Calculations on NbHfCN in P3m1, trigonal with r²SCAN yield a bulk resistivity at room temperature of 25.8 μΩ cm. With GGA-PBEsol, we obtain for InSc₂N₃ in I4/mmm, tetragonal (+1.5% biaxial strain parallel to (001), zero out-of-plane strain) (remark: doubtful) a hole effective mass (harmonic mean over directions) of 0.373 m_0. With mBJ, we obtain for antifluorite lithium telluride (+1.2% [111] uniaxial strain) a hole effective mass (harmonic mean over directions) of 0.594 m_0. As measured, HfRu (Pm-3m) has a volume of 16.90 Å³/atom (diffraction). With SCAN, we obtain for CsCl-type HfRu a cell volume per atom of 16.4 Å³ per atom.